First-principles data

When NaIrSe2 (R-3m) is calculated with PET-OMAD-S (machine-learned potential), the mean atomic volume is 20.1 Å3/atom.
When rutile germania (P42/mnm) (biaxially strained by -1% in the (110) plane) is calculated with r2SCAN, the mean atomic volume is 9.2 Å3/atom. In the lab, unstrained GeO2 (P42/mnm) shows a volume of 9.26 Å³/atom (diffraction).